Simulation summary

Calculations on GdYN2 (No. 166) with r2SCAN yield a volume per atom of 15.0 Å³ per atom.
With r2SCAN, we obtain for MnIrSn (No. 63) a volume per atom of 17.2 Å³ per atom. When MnIrSn (F-43m) is measured, the volume is 19.69 Å³/atom (diffraction).
With r2SCAN+U, we obtain for Cu2MgO3 (No. 59) a volume per atom of 9.9 Å³ per atom. Measurements on Cu2MgO3 (Pmmn) find a volume of 9.94 Å³/atom (diffraction).
Calculations on silicon nitride (No. 12) with r2SCAN yield a volume per atom of 11.3 Å³ per atom. In the lab, Si3N4 (P63/m) shows a volume of 10.40 Å³/atom (295 K, diffraction).
Calculations on Tl3ScSi2Te6 (No. 163) with r2SCAN+rVV10 yield a volume per atom of 33.8 Å³ per atom.
With r2SCAN, we obtain for Sr4GeSiB4O14 (No. 81) a volume per atom of 11.4 Å³ per atom.
Calculations on In6Ga2SeS7 (No. 1) with r2SCAN+rVV10 yield a volume per atom of 23.4 Å³ per atom.
With r2SCAN, we obtain for BaCaZnTe3 (No. 62) a volume per atom of 33.9 Å³ per atom.